Computed values

orthorhombic SiP (Cmc21) by vdW-DF-cx → lattice constant a 3.516 Å, lattice constant b 20.510 Å, lattice constant c 13.411 Å; vs expt.: a = 3.526, b = 20.563, c = 13.666 Å (293 K, diffraction, on the paper's own axes)
LiBaF3 (Pm-3m) by DFT-r2SCAN → lattice constant a 3.982 Å; vs expt.: a = 3.996 Å (inverse cubic perovskite, X-ray powder diffraction)
NaCl-type TmTe, 4f electrons not frozen in the core by revPBE → lattice constant a 6.369 Å; vs expt.: a = 6.346 Å
BaSm2Ti4O12 (Pm) by r2SCANh → lattice constant a 12.152 Å, lattice constant b 7.601 Å, lattice constant c 22.429 Å, cell angle β 90.39 degrees
Mn3Sn (P63/mmc) by DFT-r2SCAN → lattice constant a 5.801 Å, lattice constant c 4.613 Å; vs expt.: a = 5.66, c = 4.53 Å (hexagonal DO19)
antigorite m = 17 (Mg48Si34O85(OH)62) by DFT-PBEsol (remark: it relaxed far from the starting structure) → lattice constant a 7.240 Å, lattice constant b 9.256 Å, lattice constant c 43.487 Å, cell angle β 91.02 degrees
wurtzite BeO by vdW-DF3-opt2 → lattice constant a 2.701 Å, lattice constant c 4.389 Å; vs expt.: a = 2.7, c = 4.39 Å (hexagonal)
A15 Nb3Al (Pm-3n) by MS2 → lattice constant a 5.164 Å; vs expt.: a = 5.187 Å (Cr3Si type, as cast)
Na2ZnGe2S6 (Cc) by HSE06+D3 → lattice constant a 7.104 Å, lattice constant b 12.210 Å, lattice constant c 11.268 Å, cell angle β 99.37 degrees
Nd4InSbS9 (P43212) by r2SCAN+D3 → lattice constant a 10.131 Å, lattice constant c 27.911 Å; vs expt.: a = 10.072, c = 27.829 Å (293 K, diffraction)
B2 TiOs (Pm-3m) by DFT-r2SCAN → lattice constant a 3.081 Å; vs expt.: a = 3.077 Å (B2)
alpha-CaB4O7 by DFT-PBE → lattice constant a 7.939 Å, lattice constant b 9.933 Å, lattice constant c 14.564 Å, cell angle β 120.67 degrees
alpha-ThSi2-type LaSi2 by DFT-PBE → lattice constant a 4.337 Å, lattice constant c 13.880 Å; vs expt.: a = 4.281, c = 13.75 Å (diffraction)
EuCdGeSe4 (Ama2) by r2SCAN+rVV10 → lattice constant a 10.652 Å, lattice constant b 10.514 Å, lattice constant c 6.694 Å; vs expt.: a = 10.752, b = 10.627, c = 6.674 Å (293 K, X-ray diffraction, on the paper's own axes)
danburite (CaSi2B2O8) by revPBE → lattice constant a 8.230 Å, lattice constant b 7.862 Å, lattice constant c 8.923 Å; vs expt.: a = 8.037, b = 7.722, c = 8.757 Å (298 K, diffraction, on the paper's own axes)
orthorhombic La4Ni3O10 (Cmce) by vdW-DF3-opt2 → lattice constant a 5.386 Å, lattice constant b 27.691 Å, lattice constant c 5.453 Å; vs expt.: a = 5.413, b = 27.96, c = 5.462 Å (diffraction, on the paper's own axes)
wolframite-type ZnWO4 by revTPSS → lattice constant a 4.702 Å, lattice constant b 5.730 Å, lattice constant c 4.930 Å, cell angle β 90.57 degrees; vs expt.: a = 4.689 Å (single crystal, 293 K, single-crystal X-ray diffraction, on the paper's own axes)
Fe2P-type Pd2Ge by BLYP → lattice constant a 6.846 Å, lattice constant c 3.660 Å; vs expt.: a = 6.712, c = 3.408 Å (Fe2P type)
MnP-type NiSi by HSE06+D3 → lattice constant a 5.015 Å, lattice constant b 3.344 Å, lattice constant c 5.388 Å; vs expt.: a = 5.173, b = 3.338, c = 5.605 Å (diffraction, on the paper's own axes)
β-pyrochlore CsOs2O6 by DFT (LDA) → lattice constant a 10.050 Å; vs expt.: a = 10.149 Å (β-pyrochlore)
phenakite-type Li2BeF4 by optB86b-vdW → lattice constant a 13.376 Å, lattice constant c 8.963 Å; vs expt.: a = 13.19, c = 8.87 Å (H1_3 type)
monoclinic TlGaSe2 by HSEsol → lattice constant a 10.765 Å, lattice constant b 10.694 Å, lattice constant c 15.615 Å, cell angle β 99.93 degrees; vs expt.: a = 10.772, b = 10.771, c = 15.636 Å (monoclinic layered, literature crystal structure, on the paper's own axes)
Cs2HgSn3Se8 (P212121) by optB86b-vdW → lattice constant a 7.972 Å, lattice constant b 12.567 Å, lattice constant c 18.571 Å; vs expt.: a = 7.92, b = 12.666, c = 18.538 Å (293 K, diffraction, on the paper's own axes)
K3Mo10O30 (C2/m) by HSEsol → lattice constant a 18.466 Å, lattice constant b 7.473 Å, lattice constant c 9.976 Å, cell angle β 119.11 degrees
KEuPSe4 (P21/m) by DFT-PBEsol → lattice constant a 6.685 Å, lattice constant b 6.816 Å, lattice constant c 9.107 Å, cell angle β 108.08 degrees; vs expt.: a = 6.847, b = 6.952, c = 9.044 Å (crystal structure refinement, on the paper's own axes)
Hf2Au (I4/mmm) by revPBE+D3 → lattice constant a 3.202 Å, lattice constant c 11.616 Å; vs expt.: a = 3.231, c = 11.606 Å (C11b)
CaAl2Si2O7(OH)2·H2O (Cmcm) by revPBE → lattice constant a 5.952 Å, lattice constant b 9.011 Å, lattice constant c 13.338 Å; vs expt.: a = 5.85, b = 8.79, c = 13.122 Å (orthorhombic room-temperature phase (Cmcm), 300 K, X-ray diffraction, on the paper's own axes)
rock-salt HfC (Fm-3m) by r2SCANh → lattice constant a 4.640 Å; vs expt.: a = 4.628 Å (B1)
NbF5 (C2/m) by DFT-HSE06 (remark: it relaxed far from the starting structure) → lattice constant a 10.420 Å, lattice constant b 15.138 Å, lattice constant c 5.845 Å, cell angle β 91.92 degrees; vs expt.: a = 9.627, b = 14.456, c = 5.128 Å (293 K, powder XRD, on the paper's own axes)
LaRu4Sb12 (Im-3) by HSEsol → lattice constant a 9.202 Å; vs expt.: a = 9.27 Å (X-ray diffraction)
ZrSiS (P4/nmm) by optB88-vdW → lattice constant a 3.569 Å, lattice constant c 8.124 Å; vs expt.: a = 3.544 Å (tetragonal)
RbCu2VS4 (Ama2) by r2SCAN0 → lattice constant a 7.431 Å, lattice constant b 18.388 Å, lattice constant c 5.417 Å; vs expt.: a = 7.382, b = 18.187, c = 5.413 Å (293 K, diffraction, on the paper's own axes)